| formula | symmetry | system | functional | volume per atom [Å³ per atom] | experimental value |
|---|---|---|---|---|---|
| CdClI | P-1 | - | MACE-MPA-0+D3(BJ) (machine-learned potential) | 30.3 | - |
| Ag1 O5 Se2 | C2/c, No. 15 | -3% equibiaxial strain in (001) | r2SCAN+D3(BJ) | 14.5 | - |
| anticotunnite Li2O | - | -3% equibiaxial strain in (100) | SevenNet-l3i5+D3(BJ) (machine-learned potential) | 6.8 | unstrained Li2O (Fm-3m): volume = 8.19 Å³/atom (diffraction) |
| La2 Mg5 Si3 | P4mm, No. 99 | - | WC | 22.3 | - |
| Bi2YS4Cl | C2/m | at 1.5 GPa | DFT (PBEsol) | 22.9 | - |
| I2 Nb1 O1 | C2/m, No. 12 | - | r2SCAN+D3(BJ) | 27.0 | - |
| Hg1 Mg3 S3 Se1 | Amm2, No. 38 | - | PBEsol+U | 24.1 | - |
| Mo1 P2 | C2/m, No. 12 | -2.4% axial strain in the [001] direction | PET-OMat-S (machine-learned potential) | 14.6 | - |
| Cu1 La4 Ru3 | Pmm2, No. 25 | - | PET-OMat-S (machine-learned potential) | 24.0 | - |
| Pd10SeS7 | P1 | -1% uniaxial strain along [010] | r2SCAN meta-GGA | 17.1 | - |
| L12 TiPt3 | - | +1% axial strain in the [001] direction | r2SCAN meta-GGA | 15.1 | unstrained TiPt3 (Pm-3m): volume = 14.80 Å³/atom (diffraction) |
| Al4 Co1 Nb4 Pt3 | Pm, No. 6 | - | MACE-MPA-0 (machine-learned potential) | 15.7 | - |